With r²SCAN, we obtain for TiNbTaN$_3$ [#8] a cell volume per atom of 10.5 A^3/atom. With rVV10, we obtain for GaTeI [#2] a cell volume per atom of 35.6 A^3/atom. With r²SCAN, we obtain for Ta$_4$Nb$_3$ [#166] a cell volume per atom of 18.0 A^3/atom. Calculations on Na4AuIBrCl [P2/m] (-1.6% uniaxial strain along [001]) with LDA yield a cell volume per atom of 24.5 A^3/atom. Calculations on NbV$_2$S$_3$ [#155] with PET-OMAD-S (machine-learned potential) yield a cell volume per atom of 13.6 A^3/atom. Calculations on Ba$_3$Al$_2$MoO$_9$ [#164] with rMS-RPBEl yield a cell volume per atom of 12.6 A^3/atom. Calculations on chalcopyrite silver indium ditelluride (-0.8% biaxial strain in the (100) plane) with r2SCAN+SOC yield a cell volume per atom of 33.9 A^3/atom. In experiments on unstrained AgInTe2 (I-42d), the volume is 33.02 Å³/atom (diffraction). With PBEsol, we obtain for scandium sesquioxide [#148] a cell volume per atom of 12.1 A^3/atom. When Sc2O3 (Ia-3) is measured, the volume is 11.92 Å³/atom (diffraction). Calculations on SrCuSi [P-6m2] with HSE06 yield a cell volume per atom of 22.9 A^3/atom. With r2SCAN+D3(BJ)-ATM, we obtain for MgBi2O4 [C2/m] a cell volume per atom of 14.8 A^3/atom. With HSE06, we obtain for AgCuIn$_2$Te$_4$ [#82] (at 4 GPa) a cell volume per atom of 30.0 A^3/atom. Calculations on Ti5TaIr2 [P-4m2] with SevenNet-l3i5 (machine-learned potential) yield a cell volume per atom of 16.1 A^3/atom.